Simulation summary

The (010) surface of monoclinic InGaPAs (No. 6) (t$_{film}$ = 18.3 Å) was studied in WC, where its ionization energy equals 5.01 eV.

Within vdW-DF-cx, a (110)-oriented film of boron phosphide (approximately 10 Å thick) is found to have an ionization energy of 5.52 eV.

A freestanding sheet of monoclinic Bi$_2$Sb$_4$Te$_9$ (No. 8) (2 monolayers) was studied in PBEsol+D3(BJ), where its ionization energy equals 4.96 eV.

Within PBE, the (110) surface of orthorhombic SnSi$_2$ (No. 74) (7.7 Å slab, dangling bonds saturated with H) is found to have an ionization energy of 4.94 eV.

The (10-10) surface of 2H-silicon carbide (10.7 Å slab, dangling bonds saturated with H) was studied in PBE, where its ionization energy equals 4.95 eV.

Within LDA, a freestanding sheet of alpha-germanium monoselenide (1-layer-thick film) is found to have an ionization energy of 4.38 eV. Experimentally, GeSe (orthorhombic layered, Pnma) has an ionisation energy of 5.48 eV (XPS).

Within PBEsol, the (001) surface of alpha-cristobalite silicon dioxide (No. 92) (t$_{film}$ = 7.0 Å) is found to have an ionization energy of 8.07 eV. Experiment gives SiO2 (amorphous) an ionisation energy of 9.4 eV.

The (010) surface of orthorhombic HfSnO$_4$ (No. 65) (t$_{film}$ = 10.2 Å) was studied in PBEsol, where its ionization energy equals 7.00 eV.

The (11-20) surface of trigonal Cd$_2$SeTe (No. 156) (t$_{film}$ = 11.0 Å) was studied in HSEsol, where its ionization energy equals 5.99 eV.

Within MS2, the (11-20) surface of trigonal Ga$_3$P$_2$As (No. 156) (t$_{film}$ = 5.8 Å) is found to have an ionization energy of 5.45 eV.

Within PBE0@PBE, a freestanding sheet of hexagonal indium monosulfide (No. 187) (4 monolayers) is found to have an ionization energy of 6.62 eV.

Within vdW-DF2, a freestanding sheet of tungstenite (tungsten disulphide) (No. 194) (2 monolayers) is found to have an ionization energy of 5.72 eV. When WS2 (R3m) is measured, the ionisation energy is 5.74 eV (film, 1 layer).

Within PBE+D3, the (10-10) surface of w-aluminum nitride (t$_{film}$ = 5.4 Å) is found to have an ionization energy of 5.67 eV. Experiment gives AlN (P63mc) an ionisation energy of 9.5 eV (air-exposed epitaxial film, unchanged after sputter and anneal, synchrotron ARUPS).

Within PBE, the point defect Ti$_{Bi}$ in a sheet of bismuth tribromide (12.5% Ti substitution) is found to have an ionization energy of 5.10 eV.

The (110) surface of tetragonal RbInS$_2$ (No. 122) (t$_{film}$ = 7.8 Å) was studied in PBEsol, where its ionization energy equals 4.83 eV.

Within HSE06@PBE, a freestanding sheet of monoclinic SnGeSSe (No. 11) (1-layer-thick film) is found to have an ionization energy of 5.03 eV.

A freestanding sheet of 3R-MoSSe (3 monolayers) was studied in PBE+D3(BJ) (remark: doubtful), where its ionization energy equals 3.94 eV.

A (11-20)-oriented film of CaAl$_2$Si$_2$ (t ≈ 8 Å, outermost Ca atoms replaced with Mg) was studied in PBEsol, where its ionization energy equals 4.17 eV.

The (110) surface of Li2SiO3 (Cmc21) (9.3 Å film) was studied in r²SCAN, where its ionization energy equals 5.98 eV.

The (11-20) surface of hexagonal KCaCO$_3$F (No. 187) (t$_{film}$ = 10.2 Å) was studied in PBE+D3(BJ), where its ionization energy equals 5.56 eV.

The (110) surface of cubic indium(III) nitride (No. 216) (t$_{film}$ = 3.6 Å) was studied in RPBE, where its ionization energy equals 5.29 eV.

Within rev-vdW-DF2, a freestanding sheet of monoclinic SnGeSb$_4$Te$_8$ (No. 12) (1-layer-thick film) is found to have an ionization energy of 4.93 eV.

The (100) surface of AgInSe2 (P4/nmm) (7.9 Å film) was studied in PBE+D3(BJ), where its ionization energy equals 4.64 eV.

The (110) surface of zinc-blende GaP (F-43m) (5.8 Å film) was studied in revPBE, where its ionization energy equals 5.27 eV. When it is measured, the ionisation energy is 5.95 eV ((110) face).